rhombohedral SnSi5C6 [R3], B substituting for C (site 4 of 4), 1 in 12
functional: PBE+D3
remark: doubtful: it includes the strain energy of another functional's geometry
substitution energy E_sub: 1.45 eV

trigonal ZnCuS2 [P3m1], P substituting for S (next to 1 Cu and 3 Zn), under +2% of biaxial strain in the (0001) plane, 5.56% P
functional: PBEsol
near-Fermi-level density of states (DOS, window half-width ≈ 0.4 eV): 0.555 states/eV per atom

LiInSe2 [Pna21], neutral Li-on-In antisite, 32-atom cell
functional: HSEsol
calculated maximum bandgap in the neighbourhood of the Fermi energy: 2.065 eV
calculated ε(lowest unoccupied) − ε(highest occupied): 0.171 eV
net μ_spin per cell: 2 μ_B
largest local magnetic moment (spin contribution): 0.244 μ_B
observed: undoped LiInSe2 (Pna21): band gap 2.83 eV (300 K, UV-vis-NIR transmission)

corundum-type indium(III) oxide
functional: PBE
mean atomic volume: 13.2 A^3/atom
observed: volume 12.61 Å³/atom (diffraction)

CsCl-type CsBr [Pm-3m]
functional: PET-OMAD-S (machine-learned potential)
bulk modulus K: 15 GPa
observed: bulk modulus 15.9 GPa (CsCl structure, 298 K, adiabatic)

orthorhombic Ga2InP3(100) [Imm2], 7.9 Å film
functional: PBEsol
calculated bandgap: 1.19 eV

orthorhombic TiHfSi2(010) [Pmc2_1], 15.4 Å film
functional: RPBE
calculated bandgap: 0.00 eV

monoclinic InGaO3 [C2/m]
functional: SevenNet-l3i5 (machine-learned potential)
formation energy from the elements: -1.72 eV/atom

trigonal CuCo(10-10) [P-3m1], 6.5 Å film
functional: PBEsol
net magnetization: 0.83 Bohr magnetons per atom

monoclinic Ge3Si2C [Cm], neutral vacant Si site (next to 1 C), 36-atom cell, from the pure elements
functional: PBE
ΔEf: 2.06 eV

orthorhombic Nb2Zr(010) [Fmmm], 4.9 Å film
functional: PBEsol
remark: doubtful: it includes the strain energy of another functional's geometry
E_surf: 1.94 J m-2

tetragonal SnGeSi6 [P-42m], Ga substituting for Sn, 1 in 4
functional: PBEsol
remark: doubtful
substitution energy E_sub: -0.12 eV